Compound & Space group & System & Functional & Computed direct gap E$_{g}$,dir [eV] & measured \\
\hline
zinc-blende GaSb & F-43m & (110) surface, 10.8 Å film & PBEsol & 0.742 & bulk GaSb (F-43m): band gap 0.8 eV (80 K, optical absorption edge) \\
GaSeTeTl & P4/mbm, No. 127 & (100) surface, 4.2 Å thick film & HSE06@PBE & 1.566 & - \\
BGaP$_{2}$ & R3m, No. 160 & - & r2SCAN & 1.598 & - \\
scheelite-type GeO$_{4}$Zr & - & (001) surface, 7.9 Å thick film & PBEsol & 3.834 & - \\
Mo3SSe4Te & Cm & sheet, 2 layers & r2SCAN+rVV10 & 1.246 & - \\
ZnI2 & P42/nmc & - & LDA & 2.202 & ZnI2 (I41/acd): band gap 4.75 eV \\
MgCd2ZnTe4 & Cm & (010) surface, 4.6 Å film & PBE0@PBE & 3.624 & - \\
SSeSi & P3m1, No. 156 & nanosheet, 3 ML & HSE06@PBE & 1.726 & - \\
CdHgZnS3 & Imm2 & (010) surface, 7.9 Å film & LDA & 1.235 & - \\
HfOTe & P3m1, No. 156 & (11-20) surface, 8.8 Å thick film & PBEsol & 1.177 & - \\
zinc-blende CdSe & F-43m & - & PBE & 0.600 & band gap 1.7 eV (sphalerite, 300 K, direct) \\
AlGa$_{2}$N$_{3}$ & Imm2, No. 44 & (010) surface, 14.2 Å thick film & HSE06@PBE & 3.493 & AlGa2N3 (alloy, P63mc): band gap 4.09 eV (film, photoluminescence peak) \\